Computed values

* cesium lead chloride (R3m, rhombohedral): PBEsol density 4.194 g/cm³, mean distance to the nearest neighbour 3.028 Å, lattice constant a 7.936 Å, lattice constant c 9.721 Å, mean distance from the Pb site to its 3 nearest neighbours 2.805 Å [experimental value: CsPbCl3 (cubic perovskite, Pm-3m): density = 4.168 g/cm³ (323 K, X-ray)]
* Ti2SnMoS8 (P3m1): PBE+D3(BJ) density 4.164 g/cm³, mean distance to the nearest neighbour 2.464 Å, lattice constant a 3.338 Å, lattice constant c 23.43 Å, mean distance from the Sn site to its 6 nearest neighbours 2.538 Å
* CsCl-type ruthenium monosilicide, -1% biaxial strain parallel to (001): PBEsol density 8.782 g/cm³, mean distance to the nearest neighbour 2.513 Å, shortest distance from Si to its first shell of neighbours 2.513 Å, longest distance from Si to its first shell of neighbours 2.513 Å, strain normal to the (001) plane 0.618 % [experimental value: unstrained RuSi (β, B2, Pm-3m): density = 8.5 g/cm³]
* ordered Mg₀.₅Zn₀.₅Te (P-4m2, tetragonal): PBEsol density 4.673 g/cm³, mean distance to the nearest neighbour 2.681 Å, lattice constant a 4.401 Å, lattice constant c 6.327 Å, mean distance from the Te site to its 4 nearest neighbours 2.711 Å
* PdCo (R-3m, rhombohedral): LDA density 11.08 g/cm³, mean distance to the nearest neighbour 2.580 Å, lattice constant a 2.616 Å, lattice constant c 12.55 Å, mean distance from the Co site to its 12 nearest neighbours 2.598 Å
* ScCu₆Al₆ (Immm, orthorhombic): PBE density 5.255 g/cm³, mean distance to the nearest neighbour 2.576 Å, lattice constant a 5.054 Å, lattice constant b 8.513 Å, lattice constant c 8.637 Å, mean distance from the Sc site to its 20 nearest neighbours 3.150 Å
* CrVO4-type iron phosphate: PBEsol density 3.876 g/cm³, mean distance to the nearest neighbour 1.603 Å, lattice constant a 5.270 Å, lattice constant b 7.808 Å, lattice constant c 6.282 Å, mean distance from the P site to its 4 nearest neighbours 1.548 Å [experimental value: density = 3.84 g/cm³ (FePO4-II (high-pressure phase)), a = 5.231, b = 7.774, c = 6.333 Å (neutron powder diffraction, on the paper's own axes)]
* HfSn₂GeO₈ (P2/m, monoclinic): PBE density 7.164 g/cm³, mean distance to the nearest neighbour 2.015 Å, lattice constant a 4.745 Å, lattice constant b 3.168 Å, lattice constant c 9.507 Å, β of the conventional cell 90.49 °
* Pb₂NbTiO₆ (P4mm, tetragonal): PBE (remark: doubtful) density 8.255 g/cm³, mean distance to the nearest neighbour 2.147 Å
* NbSSe (P-3m1, trigonal): PBE+D3(BJ) density 5.660 g/cm³, mean distance to the nearest neighbour 2.505 Å, lattice constant a 3.367 Å, lattice constant c 12.19 Å, mean distance from the Nb site to its 6 nearest neighbours 2.530 Å
* W₂NbCN₂ (Cm, monoclinic), 44% unlike-species pairs, Cm ordering: r2SCAN density 12.36 g/cm³, mean distance to the nearest neighbour 2.046 Å, lattice constant a 10.36 Å, lattice constant b 5.747 Å, lattice constant c 5.232 Å, β of the conventional cell 120.2 °
* C14 ScFe₂, opposite spins on successive (11-20) layers: PBEsol density 6.688 g/cm³, mean distance to the nearest neighbour 2.501 Å
* Ba2SnTe4 (I4/mmm): PBEsol density 5.495 g/cm³, mean distance to the nearest neighbour 3.003 Å, lattice constant a 5.645 Å, lattice constant c 17.14 Å, mean distance from the Sn site to its 6 nearest neighbours 2.863 Å
* ordered GeS₀.₅Te₀.₅ (R-3m, rhombohedral): PBEsol density 5.699 g/cm³, mean distance to the nearest neighbour 2.764 Å, lattice constant a 3.987 Å, lattice constant c 19.36 Å, mean distance from the Ge site to its 6 nearest neighbours 2.815 Å
* zinc-blende ZnTe, +0.5% biaxial strain parallel to (110): PBEsol density 5.706 g/cm³, mean distance to the nearest neighbour 2.630 Å, shortest distance from Zn to its first shell of neighbours 2.630 Å, longest distance from Zn to its first shell of neighbours 2.635 Å, strain normal to the (110) plane -0.356 % [experimental value: unstrained ZnTe (cubic, F-43m): density = 5.72 g/cm³ (298 K)]
* ordered Ta₀.₅Nb₀.₅P (P3m1, trigonal): PBEsol density 7.433 g/cm³, mean distance to the nearest neighbour 2.401 Å, lattice constant a 3.348 Å, lattice constant c 7.730 Å, mean distance from the P site to its 4 nearest neighbours 2.419 Å
* L12 Fe₃Ga, +1.5% biaxial strain parallel to (001): PBEsol density 8.286 g/cm³, mean distance to the nearest neighbour 2.545 Å, shortest distance from Ga to its first shell of neighbours 2.545 Å, longest distance from Ga to its first shell of neighbours 2.597 Å, strain normal to the (001) plane -2.551 %
* ordered Na₂S₀.₅Se₀.₅ (Amm2, orthorhombic): PBE density 2.536 g/cm³, mean distance to the nearest neighbour 2.891 Å, lattice constant a 6.734 Å, lattice constant b 4.805 Å, lattice constant c 8.217 Å, mean distance from the Na site to its first shell of neighbours 3.010 Å
* gallium selenide (I4/mcm, tetragonal): r2SCAN density 5.192 g/cm³, mean distance to the nearest neighbour 2.605 Å, lattice constant a 7.792 Å, lattice constant c 6.266 Å, mean distance from the Ga site to its first shell of neighbours 3.024 Å [experimental value: GaSe (phase not stated): density = 5.03 g/cm³ (298 K)]
* Y₂TiAlO₆ (P4/mmm, tetragonal): PBEsol density 5.427 g/cm³, mean distance to the nearest neighbour 2.013 Å, lattice constant a 5.313 Å, lattice constant c 3.779 Å, mean distance from the Y site to its 12 nearest neighbours 2.662 Å
* FeNi (P-6m2, hexagonal): PBE density 8.369 g/cm³, mean distance to the nearest neighbour 2.519 Å, lattice constant a 2.519 Å, lattice constant c 4.136 Å, mean distance from the Ni site to its 12 nearest neighbours 2.524 Å [experimental value: FeNi (tetrataenite, P4/mmm): density = 8.275 g/cm³ (calculated from cell)]
* In2AgCuCl8 (P-4): PBEsol density 3.385 g/cm³, mean distance to the nearest neighbour 2.352 Å, lattice constant a 5.538 Å, lattice constant c 10.95 Å, mean distance from the In site to its 4 nearest neighbours 2.383 Å
* In2ZnGe (Cmcm): PBE density 6.589 g/cm³, mean distance to the nearest neighbour 2.773 Å, lattice constant a 9.771 Å, lattice constant c 5.708 Å
* Al2PAs (R3m): PBE density 2.987 g/cm³, mean distance to the nearest neighbour 2.412 Å, lattice constant a 3.975 Å, lattice constant c 19.48 Å, mean distance from the As site to its 4 nearest neighbours 2.460 Å
* TiSi₃O₈ (P2/m, monoclinic): PBE density 4.144 g/cm³, mean distance to the nearest neighbour 1.811 Å, lattice constant a 4.335 Å, lattice constant b 2.749 Å, lattice constant c 8.746 Å, β of the conventional cell 90.09 °
* TlAlTe₂ (I4/mcm, tetragonal): r2SCAN density 6.305 g/cm³, mean distance to the nearest neighbour 2.842 Å, lattice constant a 8.649 Å, lattice constant c 6.851 Å, mean distance from the Al site to its 4 nearest neighbours 2.647 Å
* Hf₂TiSe₆ (Immm, orthorhombic): PBE density 7.150 g/cm³, mean distance to the nearest neighbour 2.737 Å, lattice constant a 4.858 Å, lattice constant b 6.573 Å, lattice constant c 12.78 Å, mean distance from the Se site to its 10 nearest neighbours 3.079 Å
* Mg3Zr2O7 (I4/mmm): PBEsol density 3.880 g/cm³, mean distance to the nearest neighbour 2.051 Å, lattice constant a 4.095 Å, lattice constant c 18.75 Å, mean distance from the Mg site to its first shell of neighbours 2.733 Å
* WVO₄ (Cmmm, orthorhombic), opposite spins on successive (001) layers: PBE density 7.659 g/cm³, mean distance to the nearest neighbour 1.962 Å
* BAlN₂ (P3m1, trigonal): PBE density 3.284 g/cm³, mean distance to the nearest neighbour 1.665 Å, lattice constant a 2.860 Å, lattice constant c 9.395 Å, mean distance from the B site to its 4 nearest neighbours 1.686 Å
* rock-salt AgF (Fm-3m): LDA density 7.668 g/cm³, mean distance to the nearest neighbour 2.395 Å, lattice constant a 4.790 Å, mean distance from the Ag site to its 6 nearest neighbours 2.395 Å [experimental value: density = 7.076 g/cm³ (rock salt (B1)), a = 4.92 Å (rocksalt, 298 K)]
* CuIn (Pm-3m): PBEsol density 8.876 g/cm³, mean distance to the nearest neighbour 2.788 Å, lattice constant a 3.219 Å, shortest distance from Cu to another atom 2.788 Å